Calculated properties

BaPtIO6 (P312) | DFT-r2SCAN | energy offset ΔE to the next same-spin valence band: 1.32 eV
Na2DyBiS4 (P2/m) | DFT-HSE06 (remark: 4f levels left out) | calculated band gap in the presence of spin-orbit coupling: 2.22 eV | calculated min. direct gap (incl. SOC): 2.35 eV
double perovskite Ba2TmNbO6, Eu-on-Tm substitution, in the growth regime where the defect forms most readily | r2SCAN with HSE06 band edges | charge-state 0 formation energy (E_F at the VB maximum): 0.15 eV
InGaSeS2 (Cmc2_1, orthorhombic) | r2SCAN+rVV10 | root-mean-square displacement of In along one axis at 0 K: 0.041 Å | root-mean-square displacement of Ga along one axis at 0 K: 0.045 Å | root-mean-square displacement of Se along one axis at 0 K: 0.043 Å | root-mean-square displacement of S along one axis at 0 K: 0.052 Å
tantalum triselenide (P2_1/m, monoclinic), p-type conduction | HSE06 + spin-orbit coupling | thermopower S with 1e+18 carriers/cm³ at 900 K: 5 μV/K | thermopower S with 1e+19 carriers/cm³ at 900 K: 8 μV/K
Mn6AlGe (P4/mmm, tetragonal) | DFT-r2SCAN | normalized first moment of the occupied Ge 4p projected density of states about E_F: -4.20 eV
CrNi5Pt6 (Immm, orthorhombic) | r2SCAN + spin-orbit coupling | E_MAE: 0.14 meV per magnetic atom
Ni6AuZn2 (C2/m, monoclinic), gold-197 Mössbauer spectra | DFT-r2SCAN | ΔE_Q(Au): -0.89 mm/s | EFG tensor eigenvalue V_zz for Au: -8.09 ×10²¹ V/m² | asymmetry parameter of the electric field gradient at Au: 0.49
Hf2Fe3Ru (P6_3/mmc, hexagonal) | r2SCAN + spin-orbit coupling | Hf orbital moment for magnetization along the c axis: -0.040 μB | Ru orbital moment for magnetization along the c axis: 0.051 μB | Hf orbital moment for magnetization along the a axis: -0.037 μB
L10 PdPt (P4/mmm) | DFT-r2SCAN | EFG tensor eigenvalue V_zz for Pt: -0.36 ×10²¹ V/m² | asymmetry parameter of the electric field gradient at Pt: 0.00
Zr2Ni15Zn2 (R-3m) | r2SCAN + spin-orbit coupling | E_MAE: 0.020 meV per magnetic atom
Ba2GaGeN (P2_1/m, monoclinic), N-on-Ge antisite defect, in the growth regime where the defect forms most readily | r2SCAN+rVV10 with HSE06 band edges (remark: further charges may be stable) | charge-state +1 formation energy (E_F at the VB maximum): 0.95 eV | charge-state 0 formation energy (E_F at the VB maximum): 1.32 eV
VFe4Ir (C2/m, monoclinic) | DFT-r2SCAN | asymmetry parameter of the electric field gradient at V: 0.36 | EFG tensor eigenvalue V_zz for Ir: 3.80 ×10²¹ V/m² | asymmetry parameter of the electric field gradient at Ir: 0.83
BaRhSi (P4/nmm, tetragonal) | r2SCAN+rVV10 | ΔE_hull: 0.0 meV/atom | DOS at the Fermi level: 0.44 per eV per atom | bare Sommerfeld coefficient: 3.12 mJ/(mol K²)
BaHg(SeO4)2 (R-3, rhombohedral) | DFT-r2SCAN | magnitude of e²qQ/h at the Hg site: 31.1 MHz | highest nuclear quadrupole resonance frequency of mercury: 15.5 MHz
NbCo2Cu (P4/mmm, tetragonal) | r2SCAN + spin-orbit coupling | magnetocrystalline anisotropy K: 0.29 MJ/m³ | E_MAE: 0.044 meV per magnetic atom
hcp holmium | PBE0 | mean atomic volume: 32 Å³ per atom [experiment: volume 31.12 Å³/atom (diffraction)]
Ti6ZnSb (Pm-3, cubic) | DFT-r2SCAN | magnetization: 0.099 T | DOS spin polarization at E_F: 8 %
Ca2BiIrO6 (R-3) | DFT-r2SCAN | abs(m_spin) on Ir (SOC): 0.46 μB
Na2Ca3BiO6 (C2/m, monoclinic) | DFT-r2SCAN | Bi 6s electron count per atom (filled states): 1.5 | mean energy of the filled bismuth 6s states measured from the valence band edge: -9.10 eV | Bi 6p electron count per atom (filled states): 1.4 | mean energy of the filled bismuth 6p states measured from the valence band edge: -4.11 eV | O 2p electron count per atom (filled states): 5.2 | mean energy of the filled oxygen 2p states measured from the valence band edge: -2.34 eV
Rb4PdSbCl12 (P4/mmm) | DFT-r2SCAN | θ_CW: 16 K
Zr2Cr2Ge2C (C2/m) | r2SCAN + spin-orbit coupling | magnetocrystalline anisotropy K: 0.046 MJ/m³ | E_MAE: 0.015 meV per magnetic atom
PtZn5 (P-62m, hexagonal) | DFT-r2SCAN | EFG tensor eigenvalue V_zz for Pt: 2.26 ×10²¹ V/m² | asymmetry parameter of the electric field gradient at Pt: 0.00
ordered Hf0.5Zr0.5O2 (Cmmm, orthorhombic), C-on-Zr substitution | r2SCAN with HSE06 band edges | (+4/+1) level relative to the valence band maximum: 0.83 eV